triclinic CoRh3Bi4P4 (P1, no. 1) was studied in r2SCAN, where its volume equals 19 Å³/atom. Within r2SCAN+rVV10, trigonal NbW3S7Se (P3m1, no. 156) (1 GPa) is found to have a density of states within about 0.4 eV of the Fermi level of 0.200 states/eV per atom. Within rev-vdW-DF2, triclinic Te2O3F2 (P-1, no. 2) is found to have a median energy of the optical transitions of 6.338 eV. fcc Pt (-3.6% [001] uniaxial strain) was studied in PET-MAD-S 1.6 (machine-learned potential), where its energy relative to the unstrained cell equals 2.575 meV/atom and its uniaxial stress, positive in tension equals -1.449 GPa. Within rVV10, tetragonal Ir2PtPd (P4/mmm, no. 123) is found to have a bulk modulus of 255 GPa. cubic MnPd2Li (Fm-3m, no. 225) was studied in TM, where its density of states within about 0.2 eV of the Fermi level equals 0.263 states/eV per atom, its mean Fermi velocity equals 7.292 10⁵ m/s, its spin polarisation near the Fermi level equals -4.99 % and its largest spin moment on one atom equals 3.902 μB. rhombohedral MgCd6S7 (R3m, no. 160) (+1.5% isotropic strain within the (0001) plane) was studied in PBEsol, where its computed smallest direct gap equals 1.204 eV. orthorhombic Cd3MgS2Te2 (Pmm2, no. 25) was studied in PET-MAD-S 1.6 (machine-learned potential), where its shear modulus (Hill average) equals 15.84 GPa, its Young's modulus (Hill average) equals 42.68 GPa, its Poisson's ratio (Hill average) equals 0.347, its longitudinal speed of sound in a polycrystal equals 3.750 km/s, its transverse speed of sound in a polycrystal equals 1.814 km/s and its elastic Debye temperature equals 196.8 K. Within OFR2, tetragonal Pt5SnSb (P4/mmm, no. 123) (3 GPa) is found to have a density of states within about 0.2 eV of the Fermi level of 0.416 states/eV per atom. Within M06-SX, rhombohedral CdMg3O4 (R-3m, no. 166) is found to have a computed smallest direct gap of 4.394 eV. Within PBEsol+DMFT, tetragonal Au6NiBi (P4/mmm, no. 123) is found to have a largest lasting moment of a d shell in the paramagnet of 0.365 μB, a largest instantaneous moment of a d shell of 1.000 μB and a mass enhancement of the quasiparticles of 1.704. Within rVV10+SOC, VHf2SeS5 (Cm) (at 1 GPa) is found to have a density of states within about 0.2 eV of the Fermi level of 0.471 states/eV per atom, a largest spin moment on one atom of 1.140 μB and a largest orbital moment on one atom, in size of 0.023 μB. monoclinic CI3F3Si (C2/m, no. 12) was studied in HSE06+D3, where its computed smallest direct gap equals 4.120 eV. Heusler TiCo2Al (Fm-3m, no. 225) was studied in LDA+SOC, where its density of states within about 0.2 eV of the Fermi level equals 0.787 states/eV per atom, its largest spin moment on one atom equals 0.343 μB and its largest orbital moment on one atom, in size equals 0.007 μB. When it is measured, the ordered moment is 0.35 μB (for Co). Within r2SCAN, CoB (P-6m2) is found to have a volume of 8 Å³/atom. In the lab, CoB (Pnma) shows a volume of 7.86 Å³/atom (diffraction). Within rVV10, C2H6Hg2O6S2 (C2/c) (at 6 GPa) is found to have an electron effective mass of 0.69 m_e. Within HSE06, triclinic Gd2Co2B3C (P1, no. 1) (6 GPa) is found to have a density of states within about 0.2 eV of the Fermi level of 0.218 states/eV per atom, a spin polarisation near the Fermi level of 5.85 % and a largest spin moment on one atom of 7.027 μB. elpasolite Cs2AgBiBr6 (+3% isotropic strain within the (111) plane) was studied in PBEsol, where its lattice constant a equals 11.29 Å, its density equals 4.918 g/cm³, its mean distance to the nearest neighbour equals 3.016 Å, its shortest distance from Br to its first shell of neighbours equals 2.786 Å, its longest distance from Br to its first shell of neighbours equals 2.858 Å and its strain normal to the (111) plane equals -3.446 %. As measured, unstrained Cs2AgBiBr6 (cubic double perovskite, Fm-3m) has a = 11.25 Å (single crystal, 298 K). Within optB86b-vdW, tetragonal MoZn4Cd2 (I4/mmm, no. 139) is found to have a volume of 18 Å³/atom. CO (Pnma) (at 0.5 GPa) was studied in LDA, where its onset of strong absorption (10 per μm) equals 5.461 eV, its reflectance at 589 nm equals 3.827 %, its refractive index at 589 nm equals 1.486, its extinction coefficient at 589 nm equals 0.000, its refractive index at 193 nm equals 1.688 and its extinction coefficient at 193 nm equals 0.912. Measurements on CO (P213) find a refractive index of 1.3 (film, at 632.8 nm, 20 K, laser interferometry). Within MN15-L, tetragonal BaCdAsF (P4/nmm, no. 129) (+1.5% [001] uniaxial strain) is found to have a hole mass (harmonic mean over directions) of 0.423 m_e. Within PBEsol, trigonal BiGaWO6 (P312, no. 149) is found to have an elastic constant C33 of 165.7 GPa, an elastic constant C44 of 67.74 GPa, a Poisson's ratio (Hill average) of 0.313, a longitudinal speed of sound in a polycrystal of 5.284 km/s, a transverse speed of sound in a polycrystal of 2.756 km/s and an elastic Debye temperature of 393.6 K. Within LDA, tetragonal Sr2ZrO2S2 (I4/mmm, no. 139) is found to have an elastic constant C13 of 34.58 GPa, an elastic constant C33 of 145.9 GPa, an elastic constant C44 of 37.52 GPa, a Poisson's ratio (Hill average) of 0.249, a longitudinal speed of sound in a polycrystal of 6.143 km/s and a transverse speed of sound in a polycrystal of 3.551 km/s. orthorhombic PbSnMgTe3 (Imm2, no. 44) (+3% isotropic strain within the (100) plane) was studied in BLYP (remark: doubtful: the gap is so narrow that the bands may be crossed or inverted), where its computed smallest direct gap equals 0.977 eV. orthorhombic C10H4F2O2S (Pnma, no. 62) (3 GPa) was studied in LDA, where its electron effective mass equals 2.09 m_e. Heusler MnNi2Sb (Fm-3m, no. 225) (-1% [001] uniaxial strain) was studied in PET-OMat-S (machine-learned potential), where its volume equals 14 Å³/atom. Measurements on unstrained MnNi2Sb (Fm-3m) find a volume of 13.50 Å³/atom (diffraction). Within r2SCAN, orthorhombic Ba2CoCuN2 (Pmmm, no. 47) (remark: doubtful) is found to have a formation energy of -0.5 eV/atom. tetragonal Ba5AuZn4 (P4/mmm, no. 123) (-0.75% [100] uniaxial strain) was studied in r2SCAN, where its lattice constant c equals 20.59 Å, its density equals 5.713 g/cm³, its mean distance to the nearest neighbour equals 3.495 Å, its shortest distance from Au to its first shell of neighbours equals 3.464 Å, its longest distance from Au to its first shell of neighbours equals 3.464 Å and its mean transverse strain equals 0.188 %. tetragonal Zr2MoGe2 (P4/mbm, no. 127) (+3% isotropic strain within the (100) plane) was studied in PBEsol, where its volume equals 18 Å³/atom. tetragonal WMoO6 (P4/mmm, no. 123) was studied in BLYP, where its density of states within about 0.2 eV of the Fermi level equals 0.152 states/eV per atom. Within PBEsol, tetragonal MnNiZn6 (I4/mmm, no. 139) (12 GPa) is found to have a volume of 12 Å³/atom. Within r2SCAN, rhombohedral FeBi2PbO6 (R3, no. 146) (ordered R3 structure with 42% unlike-atom pairs) is found to have a magnetic moment of 0.4 μB/atom.